First-principles data

crystal, space group, functional, remark, calculated electronic band gap [eV], expt.
rhombohedral rubidium bismuth rhodium oxide RbBiRh2O6, R-3, DD-r2SCANH with spin-orbit coupling, -, 2.11, -
trigonal AsInNiO6, P312, hybrid DFT (HSE06), -, 2.97, -
B-O5Ta2, C2/c, DD-r2SCANH with spin-orbit coupling, -, 5.29, "O5Ta2 (Amm2): band gap 4.0 eV (powder, diffuse reflectance)"
Tl2Cd2O3, C2/m, hybrid DFT (HSE06), -, 1.50, -
tetragonal Er-Ni-Cd-Sn compound Er4Ni2CdSn, I4/mcm, DFT (r2SCAN), 4f levels left out, 0.00, -
seligmannite AsCuPbS3, -, hybrid DFT (HSE06), -, 1.68, band gap 1.31 eV (orthorhombic)
Li2Ca3S4, R-3m, hybrid DFT (HSE06), -, 3.77, -
elpasolite AgCl6Cs2In, -, hybrid DFT (HSE06), -, 2.37, -
hexagonal thorium iridium hydride ThIr2H2, P6/mmm, r2SCAN+rVV10, -, 0.00, -
2H-CuInO2, P63/mmc, hybrid DFT (HSE06), -, 1.72, -
orthorhombic S2Si, -, DD-r2SCANH, -, 5.18, -
orthorhombic BrNbO2, Ama2, hybrid DFT (HSE06), -, 2.80, -
tetragonal Al2GeNaRbSi, P4/nmm, DFT (r2SCAN), -, 0.00, -
cubic beryllium aluminum sulfide BeAl2S4, Fd-3m, r2SCAN+rVV10, -, 2.64, -
alpha-AlCaF5, C2/c, DFT (r2SCAN), -, 8.21, -
orthorhombic AlBrS, I2_12_12_1, hybrid DFT (HSE06), -, 4.26, -
kyanite-type Al2GeO5, -, hybrid DFT (HSE06), -, 5.99, -
YBi2HO4, P4/mmm, hybrid DFT (HSE06), -, 2.65, -
hexagonal Tm-Mg-Pt compound TmMgPt, P-62m, DFT (r2SCAN), 4f levels left out, 0.00, -
CsReO4, I41/a, DD-r2SCANH with spin-orbit coupling, -, 8.16, -
tetragonal OSe2W, P4/nbm, hybrid DFT (HSE06), -, 0.97, -
monoclinic Hg2P2Se6, C2/c, HSE06+D3, -, 1.91, -
tysonite F3La, P-3c1, DFT (r2SCAN), -, 7.14, band gap 9.7 eV
monoclinic silver magnesium indium telluride AgMg2InTe4, Pc, hybrid DFT (HSE06), -, 1.93, -